Simulation summary

1. Sr9Pb3O2 (space group P-3m1): DFT-r2SCAN calculated electronic band gap 0.23 eV
2. monoclinic V2Mo2C3 (space group C2/m, monoclinic), (101)-oriented surface: DFT-r2SCAN surface energy per unit area 2.02 J/m²
3. monoclinic Ca3PdCu (space group P21/m, monoclinic): r2SCAN+rVV10 calculated electronic band gap 0.00 eV
4. triclinic Nb48FeSi15 (space group P1, triclinic): DFT-r2SCAN E_form -0.44 eV per atom
5. ZrCu4Ag (space group F-43m): DFT-r2SCAN average volume per atom 13.9 Å³ per atom
6. MgZrF6 (space group Fm-3m), gap: HSE06, wavelength: 589, thickness: 500: r2SCAN with independent particles and HSE06's gap, where absorption reaches 1 per μm E(α = 1 μm⁻¹) 9.18 eV
7. tetragonal CaNi2Ge2 (space group I4/mmm, tetragonal), (001)-oriented surface, spin-restricted: r2SCAN+rVV10 surface energy per unit area 1.38 J/m²
8. rhombohedral Ge5Te6 (space group R-3m, rhombohedral): r2SCAN+D4 average volume per atom 27.6 Å³ per atom
9. La2Zr3Ge4 (space group P21/c): DFT-r2SCAN compression modulus 96 GPa
10. tetragonal MoSi (space group P4/nmm, tetragonal), (001)-oriented surface: DFT-r2SCAN surface energy per unit area 2.27 J/m²
11. orthorhombic Rb2LiPO4 (space group Cmc21, orthorhombic), H interstitial: the study of a defect (r2SCAN, against HSE06's band edges) defect formation energy (DFE) with EF at the center of the band gap, under defect-favoring growth conditions 2.05 eV
12. monoclinic TiTaMo (space group C2/m, monoclinic): DFT-r2SCAN E_form -0.13 eV per atom
13. CrB-type zirconium monosilicide, (010)-oriented surface: DFT-r2SCAN surface energy per unit area 2.13 J/m²
14. tetragonal MnCo5Ga4 (space group P4/mmm, tetragonal): DFT-r2SCAN spin polarization P of the electric current (P < 0 for minority spin) 3 %, smallest principal value of the plasma frequency tensor 2.31 eV, largest principal value of the plasma frequency tensor 4.50 eV, resistivity × mean free path (ρλ) 14.9 10⁻¹⁶ Ω m², resistivity–mean free path product along the most favorable axis 11.4 10⁻¹⁶ Ω m², ρλ along the worst axis 40.1 10⁻¹⁶ Ω m²
15. hexagonal Ba2RhZn (space group P63/mmc, hexagonal): vdW-DF-cx density 5.35 g/cc, signed distance to the hull of all other phases (positive above) -37 meV/atom, Fermi-level density of states 1.16 per eV per atom
16. monoclinic SnSe5 (space group C2/m, monoclinic), F interstitial: the study of a defect (r2SCAN+rVV10, against HSE06's band edges) defect formation energy (DFE) with EF at the center of the band gap, under defect-favoring growth conditions 0.68 eV, interstitial formation energy at mid-gap (elemental reference) -2.42 eV
17. orthorhombic LuYO3 (space group Pnma, orthorhombic): r2SCAN+rVV10 E_form -3.85 eV per atom
18. tetragonal Nb2S (space group P4/nmm, tetragonal): DFT-r2SCAN density 6.83 g/cc, signed distance to the hull of all other phases (positive above) 27 meV/atom, cohesive energy of the solid 6.02 eV per atom, Fermi-level density of states 0.70 per eV per atom
19. alpha2-trititanium aluminide: r2SCAN+rVV10 E_form -0.29 eV per atom [experiment: formation enthalpy -96 kJ/mol]
20. A15 Mo3Sn (space group Pm-3n, cubic), (211)-oriented surface: r2SCAN+rVV10 surface energy per unit area 2.64 J/m²
21. Cu2CdSnTe2S2 (space group C2): r2SCAN+rVV10 E_form -0.36 eV per atom
22. orthorhombic ordered W0.375Mo0.625 (space group Pmm2, orthorhombic): DFT-r2SCAN magnetization M 0.00 μB/atom
23. tetragonal CaNi2SiP (space group P4/nmm, tetragonal), (101)-oriented surface, spin-restricted: DFT-r2SCAN surface energy per unit area 1.40 J/m²
24. orthorhombic barium bromide iodide (BaIBr) (space group Pnma, orthorhombic), (210)-oriented surface: r2SCAN+rVV10 surface energy per unit area 0.37 J/m²